Calculated properties

| compound | space group | system | functional | remark | result | experiment |
|---|---|---|---|---|---|---|
| YIn2S3 | P-3m1 | on the lattice of YSc2S3 | DFT-r2SCAN | - | lowest optical-branch frequency at the BZ center (negative for an imaginary mode) 101.8 1/cm | - |
| B-Ta₂O₅ | - | -1.5% (001) biaxial strain | r²SCAN+SOC | - | volume 12 Å^3/atom | unstrained Ta2O5 (Pmmm): volume 12.73 Å³/atom (diffraction) |
| ordered Mg₀.₅Cd₀.₅S₀.₅Se₀.₅ | Pmm2, no. 25 | +0.8% (010) biaxial strain | PET-MAD-S 1.6+D3(BJ) (machine-learned potential) | - | volume 25 Å^3/atom | - |
| Zn₃PtMg₃Ge₂ | P6̄2m, no. 189 | - | DFT-HSE06 | - | N(E) within ~0.2 eV of E_F 0.234 states/eV per atom; isotropic shear modulus μ (Hill approximation) 27.66 GPa; polycrystalline Young's modulus (Hill) 74.09 GPa; elastic stiffness constant C11 116.6 GPa; elastic stiffness constant C12 46.02 GPa; elastic stiffness constant C13 61.78 GPa | - |
| AuCaO₂ | C2/m, no. 12 | - | WC | - | effective mass of electrons 0.37 m₀ | - |
| Ga₂Sc₆O | Fm3̄m, no. 225 | - | DFT-HSE06 | doubtful: it includes the strain energy of another functional's geometry | formation energy -1.0 eV/atom | - |
| SrPt3In2 | P6/mmm | - | SCAN | - | N(E) within ~0.2 eV of E_F 0.291 states/eV per atom | - |
| In₂ZnHf | P4/mmm, no. 123 | - | PET-OMAD-S (machine-learned potential) | - | elastic stiffness constant C44 54.13 GPa; Hill-averaged Poisson ratio 0.282; speed of sound (longitudinal, polycrystalline) 3.864 km s⁻¹; aggregate shear-wave velocity V_S 2.130 km s⁻¹; Debye temperature from elastic wave velocities 263.3 K | - |
| ordered LiGeAs₀.₅P₀.₅ | Pm, no. 6 | - | DFT (LDA) | doubtful: it includes the strain energy of another functional's geometry | mixing energy relative to LiGeP and LiGeAs in the R3m structure 4.101 meV per atom | - |
| InGa2N2As | P3m1 | +3.6% biaxial strain in the (10-10) plane | DFT-r2SCAN | without LO-TO splitting | highest-frequency Γ mode without LO–TO splitting 604 1/cm | - |
| WMoVS₄ | Cm, no. 8 | - | OFR2 | not the ground state; doubtful: it includes the strain energy of another functional's geometry | formation energy -0.8 eV/atom | - |
| ZrIr2Pd | P4/mmm | on the lattice of ZrIr2Ni | DFT-HSE06 | without LO-TO splitting | highest-frequency Γ mode without LO–TO splitting 248 1/cm | - |